| crystal | space group | case | method | remark | result | measured |
|---|---|---|---|---|---|---|
| orthorhombic Re2P | Pnma | - | DFT-HSE06 | - | C33 560 GPa; C44 243 GPa; C66 206 GPa | - |
| rock salt lutetium(III) nitride | - | - | r2SCAN+D3 | - | lattice constant a 4.720 Å | a = 4.76 Å (powder) |
| perovskite YTiO3 | Pnma | - | PBE+D3 | without LO-TO splitting | maximum zone-center phonon frequency (no LO-TO splitting) 532 cm^-1 | highest zone-centre phonon = 650 cm⁻¹ (single crystal, 80 K, polarized Raman scattering) |
| cubic uranium trialuminide | Pm-3m | - | r2SCAN+D3 | - | U spin magnetic moment ms 2.28 μB | - |
| δ-TiH2 | Fm-3m | - | DFT-r2SCAN | - | volume per atom 7.2 A^3/atom | volume = 7.42 Å³/atom (diffraction) |
| NZP-type RbTi2(PO4)3 | - | - | DFT-r2SCAN | - | G (polycrystalline average) 62.2 GPa; E (polycrystalline average) 160 GPa; aggregate Poisson's ratio 0.290; C11 178 GPa; C12 72.7 GPa; C13 109 GPa | - |
| RbClO3 | R3m | - | DFT-HSE06 | - | highest phonon frequency as q → 0 including the nonanalytic term 1071 cm^-1 | - |
| cubic GdIn3 | Pm-3m | - | MACE-MPA-0 (a learned potential that was trained on PBE), at its own relaxed structure and not DFT's | - | E_form -0.45 eV atom⁻¹ | - |
| α-titanium carbosilicide | - | - | revTPSS | - | magnetic moment 0.00 μB per atom | - |
| cubic potassium tantalum oxide | - | - | DFT-PBEsol | the highest of several | Γ-point LO phonon wavenumber 789 cm^-1 | - |
| melilite-type Sr2CdGe2OS6 | - | geometry optimized with r2SCAN | G₀W₀@HSE06 | - | calculated E_gap 4.56 eV | band gap = 3.62 eV (tetragonal) |
| rhombohedral caesium iodate | R3m | geometry optimized with r2SCAN | an optimally tuned hybrid with spin-orbit coupling | - | calculated E_gap 5.15 eV | band gap = 4.2 eV (powder) |
| cubic aluminium | Fm-3m | - | OFR2 | - | G (polycrystalline average) 40.7 GPa; E (polycrystalline average) 106 GPa; aggregate Poisson's ratio 0.303; C11 137 GPa; C12 66.2 GPa; C13 66.2 GPa | shear modulus = 25.5 GPa (fcc), Young's modulus = 70 GPa (thin rod), Poisson's ratio = 0.34 (bulk), C11 = 108.2 GPa (single crystal, 293 K, isothermal), C12 = 61 GPa (fcc, single crystal) |
| gamma′-trinickel aluminide | - | - | r2SCANh | - | E_form -0.45 eV atom⁻¹ | formation enthalpy = -162 kJ/mol (solution calorimetry) |
| dreyerite (bismuth orthovanadate) | - | - | vdW-DF2 | - | B0 104 GPa | BiVO4 (C2/c): bulk modulus = 150 GPa |
| tetragonal Na3WO4Cl | P4/nmm | geometry optimized with r2SCAN | an optimally tuned hybrid with spin-orbit coupling | - | calculated E_gap 7.82 eV | - |
| cubic zinc monoselenide | - | - | vdW-DF-cx | - | TO(Γ) frequency 206 cm^-1 | zone-centre TO phonon = 205 cm⁻¹ (single crystal, 298 K, approximate, undoped, Raman spectroscopy) |
| SrMg3SiN4 | I41/a | - | r2SCAN+D4 | - | lattice constant a 11.485 Å; unit-cell parameter c 13.510 Å | a = 11.495, c = 13.512 Å (293 K, diffraction) |
| Mg2Si | Fm-3m | - | revPBE | - | TO(Γ) frequency 266 cm^-1 | zone-centre TO phonon = 271 cm⁻¹ (300 K, dispersive Fourier reflection spectroscopy) |
| CaSiN2 | Pbca | - | vdW-DF3-opt2 | - | volume per atom 12.1 A^3/atom | volume = 12.11 Å³/atom (150 K, diffraction) |
| hexagonal Pd2Ge | P-62m | - | DFT-HSE06 | - | magnetic moment 0.08 μB per atom | - |
| half-Heusler yttrium platinum antimonide | - | - | vdW-DF3-opt2 | - | volume per atom 23.7 A^3/atom | volume = 23.05 Å³/atom (diffraction) |
| tetragonal Hf3Si2 | P4/mbm | - | DFT-PBE | - | lattice constant a 7.036 Å; unit-cell parameter c 3.663 Å | a = 7 Å (U3Si2 type) |
| hexagonal Lu5Si3 | P63/mcm | - | rVV10 | - | E_form -0.62 eV atom⁻¹ | - |
| monoclinic nickel tungsten oxide | - | - | vdW-DF3-opt2 | without LO-TO splitting | maximum zone-center phonon frequency (no LO-TO splitting) 823 cm^-1 | highest zone-centre phonon = 887 cm⁻¹ (powder, Raman scattering) |
| caesium bismuth bromide perovskite | - | - | HSE06, corrected for spin-orbit coupling | - | E_form -1.30 eV atom⁻¹ | - |
| monoclinic K2EuGeSe5 | P21/c | - | r2SCAN+D4 | - | E_form -1.20 eV atom⁻¹ | - |
| B1 lead sulphide | - | - | vdW-DF3-opt2 | - | TO(Γ) frequency 69.2 cm^-1 | zone-centre TO phonon = 66.1 cm⁻¹ (far-infrared reflection) |
| orthorhombic Cs2CdSn3Se8 | P212121 | - | rVV10 | - | E_form -0.64 eV atom⁻¹ | - |
| orthorhombic cadmium monoantimonide | Pbca | based on the r²SCAN-rVV10 crystal structure | DD-RSH-CAM | - | calculated minimum vertical gap between the valence and conduction bands 0.76 eV | - |
| CuFeSe2 | P-42m | - | HSE06+D3 | D3 may have made this false | calculated minimum vertical gap between the valence and conduction bands 1.61 eV | - |
| orthorhombic lithium orthothiogermanate | Pnma | geometry optimized with r2SCAN | r2SCAN0 | - | calculated E_gap 4.56 eV | band gap = 4.13 eV (orthorhombic) |